Task: estimate the PET-OMat-S (machine-learned potential) result for the indium gallium oxide InGaO<sub>3</sub> (Cm, No. 8) (-2.4% strain applied along the [010] axis).
Answer: volume per atom 12.6 Å³/atom
Experiment gives unstrained InGaO3 (P63/mmc) a volume of 11.42 Å³/atom (diffraction).

Task: estimate the r2SCAN meta-GGA result for C1 Co1 O3 (R-3c, No. 167) (+1.5% strain applied along the [0001] axis).
Answer: volume per atom 9.3 Å³/atom
As measured, unstrained C1 Co1 O3 (R-3c) has a volume of 9.37 Å³/atom (diffraction).

Q: What does GGA-PBE give for the ruthenium cobalt silicide RuCo<sub>3</sub>Si<sub>8</sub> (R-3m, No. 166) (-1.2% strain applied along the [1-100] axis)?
A: The volume per atom is 13.3 Å³/atom.

Task: estimate the GGA-PBE result for Ru3NiCuAl3 (Amm2) (+0.5% biaxial strain in the (001) plane).
Answer: volume per atom 13.2 Å³/atom